First-principles data

[MACE-MPA-0 (machine-learned potential)] Ni3S4 [I41/amd], neutral Ni-on-S antisite, 28-atom cell, Ni-rich: defect formation energy = 1.68 eV
[DFT-PBEsol] AlInGa2Sb4 [P-42m]: speed of sound (longitudinal, polycrystalline) = 3.967 km/s, aggregate shear-wave velocity VS = 2.211 km/s, ΘD (elastic) = 235.4 K
[DFT (r2SCAN)] AlGa5PAs5 [No. 156]: calculated largest eigenvalue gap in the neighborhood of the Fermi level = 1.130 eV, calculated energy separation between the highest filled and lowest empty states = 1.130 eV
[DFT (r2SCAN)] LaAu intermetallic [No. 63], (010) surface, 22.7 Å thick: DOS within ~0.2 eV of EF = 0.775 states/eV per atom
[WC] (11-20) ordered Mg0.5Zn0.5Te surface [No. 156], 4.4 Å thick: ionization energy = 5.86 eV
[DFT (r2SCAN)] 8H-SiC, Ga-for-Si substitution (GaSi) (site 3 of 4), 12.5% Ga-doped: cell length a = 3.087 Å, length of lattice vector c = 20.49 Å, average distance from the dopant site to its 4 nearest neighbors = 2.005 Å, change in average atomic volume = 2.381 %
[rSCAN] ordered AlP0.5As0.5 [No. 156], Sn-for-As substitution (SnAs), on 1 of 9 sublattice sites (remark: doubtful: it includes the strain energy of another functional's geometry): ΔE_sub = 2.91 eV
[DFT-PBEsol] hafnium cobalt germanide (Hf3Co2Ge3) [No. 63], (001) surface, 19.7 Å thick: average nearest-neighbor distance = 2.491 Å, slab thickness between the outermost nuclei = 18.61 Å, separation of the closest pair of atoms = 2.309 Å
[DFT-PBE] barium lanthanum ruthenium oxide (Ba2LaRuO6) [No. 148], Hf-for-La substitution (HfLa), on 1 of 4 sublattice sites: cell length a = 6.044 Å, length of lattice vector c = 14.71 Å, average distance from the dopant site to its 6 nearest neighbors = 2.140 Å, change in average atomic volume = -3.302 %
[PBE+D3(BJ)] CuZnSe2 [R3m], (11-20) surface, 3.9 Å film: calculated bandgap energy = 0.00 eV
[r2SCAN+rVV10] niobium telluride (Nb3Te4) [No. 176], (0001) surface, 9.0 Å thick: E_vac − EF = 4.50 eV
[DFT (r2SCAN)] GeSi5 [No. 12]: ΘD (elastic) = 579.5 K
[DFT-PBE] (11-20) ordered Mg0.5Zn0.5O surface [No. 166], 9.0 Å thick: calculated direct gap Eg,dir = 1.189 eV; vs experiment: Mg0.5Zn0.5O (alloy, P63mc): band gap = 4.5 eV (film)
[PBEsol+D3(BJ)] (11-20) MgSiO3 surface [No. 161], 7.3 Å thick (remark: doubtful: it includes the strain energy of another functional's geometry): surface energy γ = 2.02 J m-2
[DFT (r2SCAN)] titanium iridium oxide (TiIrO4) [No. 65], (010) surface, 9.7 Å thick: surface energy γ = 1.10 J m-2
[Stillinger-Weber (force field)] ordered Hg0.125Zn0.875S [No. 6]: K0 = 82 GPa